Calculated properties

Within r2SCAN+SOC, the (10-11) trigonal BaZn2Bi2 surface in P-3m1 (3.6-Å-thick slab) is found to have an electron affinity of 3.5 eV.

Within PBEsol, the (010) surface of GeSe in Imm2 (15.8 Å film) is found to have an electron affinity of 4.6 eV. As measured, GeSe (Pnma) has an electron affinity of 4.27 eV (ionisation energy less the band gap).

The (001) surface of KHgS in C2/m (7.1 Å film) was studied in r²SCAN, where its electron affinity equals 1.8 eV.

the (1 0 0) orthorhombic Cd2SeTe surface in Pmn21 (6.7-Å-thick slab) was studied in HSE06@PBE, where its electron affinity equals 3.8 eV.

the (1 0 0) monoclinic BiAs3Se6 surface in P21/m (21.9-Å-thick slab) was studied in HSE06, where its electron affinity equals 4.7 eV.

The (110) surface of zinc-blende AlAs in F-43m (8.0 Å film) was studied in TPSS, where its electron affinity equals 4.2 eV. In experiments on AlAs (F-43m), the electron affinity is 3.5 eV (300 K).

Within r²SCAN, the (10-10) trigonal La3BiSe2 surface in P-3m1 (7.6-Å-thick slab) is found to have an electron affinity of 3.0 eV.

Within HISS, the (1 1 0) tetragonal EuCrO4 surface in I41/amd (10.3-Å-thick slab) is found to have an electron affinity of 5.6 eV.